C3H5N5O6 (P-1): calculated and measured properties

Volume. Calculations give 9.39 Å³/atom with r2SCAN+rVV10. In the lab it is 9.84 Å³/atom (173 K, diffraction).